Calculated properties

Formula & Symmetry & System & lab value & Functional & Result \\
\hline
silica (SiO$_{2}$) & Cc & -3% uniaxial strain along [100] & SiO2 (Cc): a = 18.49, b = 4.991 Å (single crystal, single-crystal X-ray diffraction, on the paper's own axes); unstrained SiO2 (tridymite, Cc): density = 2.3 g/cm³ & PBEsol & length of lattice vector a 4.932 Å; unit cell dimension c 8.446 Å; mass density 2.179 g/cm3; mean nearest-neighbour distance 1.617 Å; shortest Si–neighbor distance in the first coordination shell 1.614 Å; longest Si–X distance (X = first-shell neighbor) 1.623 Å \\
ordered AlSe$_{0.75}$S$_{0.25}$ & P3m1 & - & - & r2SCAN+D3(BJ) & calculated energy gap 1.55 eV \\
smithsonite (zinc carbonate) & - & - & - & PBE & calculated minimum direct energy gap 4.544 eV \\
Li$_{2}$SbAsO$_{6}$ & R-3 & R-3 order with 100% unlike pairs & - & r2SCAN & E$_{form}$ -1.83 eV atom⁻¹ \\
ZrSeTe & - & sheet, +1.6% uniaxial strain in its plane, at right angles to a shortest lattice vector & - & PBEsol & mean nearest-neighbour distance 2.736 Å; thickness between the outermost atoms 3.362 Å; shortest Te–neighbor distance in the first coordination shell 2.896 Å; longest Te–X distance (X = first-shell neighbor) 2.910 Å; resulting in-plane strain in the transverse direction -0.282 % \\
Cs$_{4}$SnPI$_{3}$ & P-6m2 & +1.5% uniaxial strain along [0001] & - & PBE & atomic volume 58.9 Å³ per atom \\
CdTeMoO$_{6}$ & - & atomically thin sheet & - & PBE0@PBE & calculated minimum direct energy gap 5.566 eV \\
RbMg2AsS & I-4m2 & - & - & PBE & E$_{form}$ -0.80 eV atom⁻¹ \\
TaMoCN & P3m1 & - & - & optB86b-vdW & total DOS at the Fermi energy 0.249 states/eV per atom; average band velocity magnitude at E$_{F}$ 3.494 10⁵ m/s \\
NaNiMn$_{3}$O$_{8}$ & Cm & - & - & PBE+U & largest single-site spin moment (m$_{max}$) 3.300 μB \\
Ni$_{4}$Ag$_{5}$Sn$_{3}$ & P3m1 & at 3 GPa & - & vdW-DF2 & electronic density of states near the Fermi level (within about 0.4 eV) 0.501 states/eV per atom \\
HgBa2CdO4 & P4/mmm & - & - & SevenNet-l3i5 (machine-learned potential) & G$_{H}$ 15.07 GPa; polycrystalline Young's modulus (Hill) 41.11 GPa; c$_{11}$ 105.6 GPa; c$_{12}$ 35.90 GPa; c$_{13}$ 18.51 GPa; c$_{33}$ 99.05 GPa \\